Computed values

* Lu2O3 (space group Ia-3): revPBE average volume per atom 14.5 Å³/atom [experiment: volume 14.04 Å³/atom (diffraction)]
* molybdenum nitride Mo<sub>2</sub>N (space group I4<sub>1</sub>/amd): r2SCAN+D4 average volume per atom 11.9 Å³/atom [experiment: volume 11.76 Å³/atom (diffraction)]
* anglesite (PbSO<sub>4</sub>) (space group Pnma): r²SCAN average volume per atom 13.3 Å³/atom
* Sc-Au compound ScAu<sub>2</sub> (space group I4/mmm): vdW-DF2 average volume per atom 20.5 Å³/atom